{"formula": "Ba2VRuO6", "sg": "#69", "xc": "r2SCAN", "magnetization M [μB per atom]": 0.00}
{"formula": "FeCoB", "sg": "#57", "case": "+1.5% strain along [001], no Poisson relaxation", "xc": "PBE", "magnetization M [μB per atom]": 1.02}
{"formula": "perovskite-type GdRh3B", "xc": "PBE+U", "magnetization M [μB per atom]": 1.38, "observed": "saturation moment per atom 1.374 μB (cubic perovskite, ceramic, 2 K, isothermal magnetisation)"}
{"formula": "Na8Mn5O10", "sg": "#8", "xc": "PBE+U", "magnetization M [μB per atom]": 0.74}
{"formula": "Nb4VN5", "sg": "#139", "case": "+2% equibiaxial strain in (100)", "xc": "PBEsol", "magnetization M [μB per atom]": 0.13}
{"formula": "GdMnPb", "sg": "#194", "xc": "PBE", "remark": "not the ground state", "magnetization M [μB per atom]": 3.54}
{"formula": "CaFe2Mn2O8", "sg": "C2/m", "xc": "r2SCAN", "magnetization M [μB per atom]": 0.00}
{"formula": "K2NiO2", "sg": "#139", "xc": "PBEsol", "magnetization M [μB per atom]": 0.40}
{"formula": "Cu2CoSe3", "sg": "P-6m2", "xc": "PBE+rVV10L", "magnetization M [μB per atom]": 0.32}
{"formula": "Co3N", "sg": "P6322", "xc": "HSE06", "magnetization M [μB per atom]": 1.00}
{"formula": "EuPbHfTiO6", "sg": "#216", "xc": "LAK", "magnetization M [μB per atom]": 0.70}
{"formula": "titanium borate (TiBO3)", "sg": "#167", "case": "fixed LuBO3 cell", "xc": "PBEsol", "magnetization M [μB per atom]": 0.20}
{"formula": "Fe6CoPt", "sg": "#123", "case": "+1.6% biaxial (100) strain at constant perpendicular cell length", "xc": "PBEsol", "magnetization M [μB per atom]": 2.28}
{"formula": "MnFePtCo5", "sg": "#47", "case": "-2% strain applied along the [010] axis", "xc": "SCAN", "magnetization M [μB per atom]": 2.00}
{"formula": "TiTaN2O", "sg": "Fmmm", "xc": "PBEsol", "magnetization M [μB per atom]": 0.18}
{"formula": "FePt3Pd2", "sg": "#47", "case": "fixed FePt3Ni2 cell", "xc": "PBE", "magnetization M [μB per atom]": 0.60}
{"formula": "Co2SSe", "sg": "P4mm", "xc": "r2SCAN", "remark": "doubtful", "magnetization M [μB per atom]": 0.23}
{"formula": "BaGd", "sg": "#221", "xc": "PBEsol", "magnetization M [μB per atom]": 3.86}
{"formula": "SrCaRu2O6", "sg": "#121", "case": "+3% strain applied along the [110] axis", "xc": "HSE06+D3(BJ)-ATM", "magnetization M [μB per atom]": 0.40}
{"formula": "MnAu2", "sg": "#139", "case": "+0.8% equibiaxial strain in (001)", "xc": "rSCAN", "magnetization M [μB per atom]": 1.41, "observed": "unstrained MnAu2 (I4/mmm): saturation moment per atom 1.16 μB (in a saturating field, field-induced ferromagnetic state, above 20 kOe)"}
{"formula": "VMnAs", "sg": "#129", "case": "+1.5% equibiaxial strain in (100)", "xc": "PBE", "remark": "doubtful: the cells may differ in a second way, such as a distortion that only some of them made, so their differences needn't come from the stated change", "magnetization M [μB per atom]": 0.76}
{"formula": "TiPS4", "case": "2D sheet, fixed CrPS4 cell", "xc": "PBEsol", "magnetization M [μB per atom]": 0.08}
{"formula": "tetragonal Tl-2201", "case": "+1.5% equibiaxial strain in (100)", "xc": "PBE", "magnetization M [μB per atom]": 0.01}
{"formula": "CdMnSe2", "sg": "#156", "case": "fixed CdZnSe2 cell", "xc": "PBE", "magnetization M [μB per atom]": 1.25}
{"formula": "InScNiO4", "sg": "#107", "case": "fixed LaScNiO4 cell", "xc": "PBEsol", "magnetization M [μB per atom]": 0.05}
{"formula": "MoVS3Se", "sg": "#156", "case": "-3.6% equibiaxial strain in (0001)", "xc": "r2SCAN", "magnetization M [μB per atom]": 0.15}
{"formula": "CsCl-type iron monoaluminide", "case": "at 2.5 GPa", "xc": "LDA", "magnetization M [μB per atom]": 0.34}
{"formula": "Fe5Co4Ni", "sg": "#166", "xc": "rSCAN", "magnetization M [μB per atom]": 2.27, "observed": "Fe5Co4Ni (alloy, Im-3m): saturation moment per atom 2.126 μB (300 K, VSM saturation at room temperature)"}
{"formula": "Eu2Pd3AuSi4", "sg": "P-4m2", "xc": "PBE+U", "magnetization M [μB per atom]": 0.00}
{"formula": "Fe2Pt3Co3", "sg": "Cmmm", "case": "at 20 GPa", "xc": "PW91", "magnetization M [μB per atom]": 1.38}
{"formula": "hexagonal gadolinium oxide", "sg": "#164", "case": "-1% equibiaxial strain in (0001)", "xc": "WC", "magnetization M [μB per atom]": 2.80}
{"formula": "HfTaTiO6", "sg": "#44", "xc": "LAK", "magnetization M [μB per atom]": 0.11}